We ran TM on monoclinic Sc2BiSbTe6 [No. 6] (remark: doubtful: it includes the strain energy of another functional's geometry) and found that its formation energy is -0.72 eV/atom.
We ran MACE-MPA-0 (machine-learned potential) on Li substituting for Pt in K3PtH5 [P4/mbm] (1 in 4) and found that its substitution energy is 2.41 eV.
When rhombohedral ZrNb2N3 [No. 155] is calculated with HSE06, the density of states within about 0.4 eV of the Fermi level is 0.261 states/eV per atom.
When CuAl2-type FeGe2 is calculated with PBEsol, the density of states within about 0.4 eV of the Fermi level is 0.550 states/eV per atom, the spin polarisation near the Fermi level is -30.40 % and the largest spin moment on one atom is 1.194 μB. Measurements on it find an ordered moment of 1.2 μB (for Fe).
When neutral V_Pt in cubic Zr6PtIn [No. 200] (32-atom supercell, elemental reference states) is calculated with PBEsol, the formation energy is 4.89 eV.
We ran PET-MAD-S 1.6 (machine-learned potential) on monoclinic Ta2Pt3S2Se8 [No. 12] (remark: doubtful: it includes the strain energy of another functional's geometry) and found that its formation energy is -0.61 eV/atom.
When Ca5Ir3S6O6 [P-62m] is calculated with HSE06 (remark: doubtful: the cells may be in different spin or electronic states, so their differences needn't come from the stated change), the density of states within about 0.4 eV of the Fermi level is 0.177 states/eV per atom.
We ran HSE06 on Ti3Ge [Cmcm] and found that its density of states within about 0.2 eV of the Fermi level is 0.441 states/eV per atom.
We ran SOGGA on the (100) surface of RbSrCl3 [Pnma] (7.9 Å film) and found that its ionization energy is 6.71 eV.
We ran r²SCAN+SOC on neutral V_Al in tetragonal Pt5Al [No. 123] (54-atom cell, Al-rich growth conditions) (remark: doubtful: it includes the strain energy of another functional's geometry) and found that its formation energy is 2.54 eV.
When a freestanding sheet of rhombohedral Hf2TaSe6 [No. 148] (4-layer stack) is calculated with rVV10, the density of states within about 0.2 eV of the Fermi level is 0.435 states/eV per atom.
We ran PET-OMat-S (machine-learned potential) on tetragonal Ca4GeS5 [No. 79] and found that its elastic constant C44 is 27.05 GPa, its Poisson's ratio (Hill average) is 0.228, its longitudinal speed of sound in a polycrystal is 5.976 km/s, its transverse speed of sound in a polycrystal is 3.546 km/s and its elastic Debye temperature is 410.5 K.
We ran HSE06 on P_C in hexagonal Nb4ZnAlC2 [No. 187] (1/8 substitution) and found that its substitution energy is 1.56 eV.
When Se_Te (site 1 of 2) in monoclinic Sn5Te6 [No. 12] (1/18 substitution) is calculated with LDA (remark: doubtful: it includes the strain energy of another functional's geometry), the substitution energy is -0.20 eV.
When the rutile-type WO2 (101) surface (slab thickness = 4.7 Å) is calculated with r²SCAN, the mean distance to the nearest neighbour is 1.895 Å, the distance between the film's outermost nuclei is 3.647 Å and the shortest distance between two atoms is 1.863 Å.
When the trigonal Nb6C5N (10-10) surface [No. 162] (slab thickness = 13.8 Å) is calculated with r²SCAN, the mean distance to the nearest neighbour is 2.173 Å, the distance between the film's outermost nuclei is 12.21 Å and the shortest distance between two atoms is 2.028 Å.